Compound, Symmetry, Method, Mean atomic volume [Å3/atom], experiment
orthorhombic La-Au-Zn-Al compound LaAu2ZnAl, F222, MACE-MPA-0 (machine-learned potential), 21, -
monoclinic Au-Ag-Ga compound Au2Ag7Ga2, C2/m, DFT-PBEsol, 17, -
cubic V-Mn-Co compound VMn2Co, Fm-3m, MACE-MPA-0 (machine-learned potential), 12, -
monoclinic As2In6NP2Sb, Cm, DFT-r2SCAN, 26, -
BaSr3Bi2S, I4mm, DFT-HSE06, 39, -
orthorhombic BCa2FN2, Pnma, PET-MAD-S 1.6 (machine-learned potential), 14, volume = 13.91 Å³/atom (diffraction)
orthorhombic TiMo2NbTe8 (titanium molybdenum niobium telluride), Pmm2, rev-vdW-DF2, 26, -
Pd2NiTe2, Ibam, DFT-r2SCAN, 19, -
tetragonal AsNi10PV2, I4/mmm, DFT-r2SCAN, 12, -
rhombohedral CrKSeTe, R3m, SevenNet-0 (machine-learned potential), 27, -
tetragonal Ba-Ga compound Ba4Ga, I4/m, PET-MAD-S 1.6 (machine-learned potential), 50, -
Sc4PdGa3, P4/mmm, DFT-r2SCAN, 18, -